{"formula": "Zr", "sg": "Fm-3m", "xc": "EAM (force field)", "bulk modulus B [GPa]": 91, "experimental value": "Zr (P63/mmc): bulk modulus 89.2 GPa"}
{"formula": "Ga2PAs", "sg": "Cm, no. 8", "case": "-1.5% uniaxial deformation along [100]", "xc": "PBEsol", "calculated band gap [eV]": 0.8, "experimental value": "unstrained Ga2PAs (alloy, F-43m): band gap 2.0 eV (300 K)"}
{"formula": "platinum bismuth selenide Pt3Bi2Se2", "sg": "I2_13, no. 199", "xc": "PBE", "formation enthalpy [eV per atom]": -0.3}
{"formula": "In3GaTe2Se2", "sg": "P3m1, no. 156", "case": "-3.6% biaxial strain parallel to (0001)", "xc": "B3LYP", "calculated smallest direct gap [eV]": 1.249}
{"formula": "wurtzite ZnTe", "sg": "P6_3mc, no. 186", "xc": "PBE0", "calculated smallest direct gap [eV]": 2.918, "experimental value": "ZnTe (P63mc): band gap 2.3 eV (nanostructure, micro-photoluminescence of single nanowires at room temperature)"}
{"formula": "K4ZnP2", "sg": "C2221", "case": "+1.5% biaxial strain in the (001) plane", "xc": "r2SCAN", "electron band mass [m_0]": 0.27}
{"formula": "lutetium tantalum oxide LuTaO4", "sg": "P-4m2, no. 115", "case": "under 4.5 GPa", "xc": "revPBE", "calculated band gap [eV]": 1.9}
{"formula": "barium nickel phosphide BaNi2P2", "sg": "I4/mmm, no. 139", "case": "-2% biaxial strain parallel to (001)", "xc": "PBEsol+SOC", "N(E) within ~0.2 eV of EF [states/eV per atom]": 0.760}
{"formula": "cobalt chromium oxide CoCr2O5", "sg": "P2_1, no. 4", "xc": "PBE+U", "average volume per atom [Å³ per atom]": 12}
{"formula": "wurtzite GaN", "sg": "P63mc", "xc": "r2SCAN", "calculated smallest direct gap [eV]": 2.524, "experimental value": "band gap 3.39 eV (2H, direct)"}
{"formula": "CuO", "sg": "Fm-3m", "xc": "SevenNet-0 (machine-learned potential)", "average volume per atom [Å³ per atom]": 10, "experimental value": "CuO (C2/c): volume 10.11 Å³/atom (diffraction)"}
{"formula": "indium gallium nitride InGa3N4", "sg": "Pm, no. 6", "case": "+1% uniaxial deformation along [010]", "xc": "PBE", "remark": "without LO-TO splitting", "ω_max(Γ) [cm-1]": 656}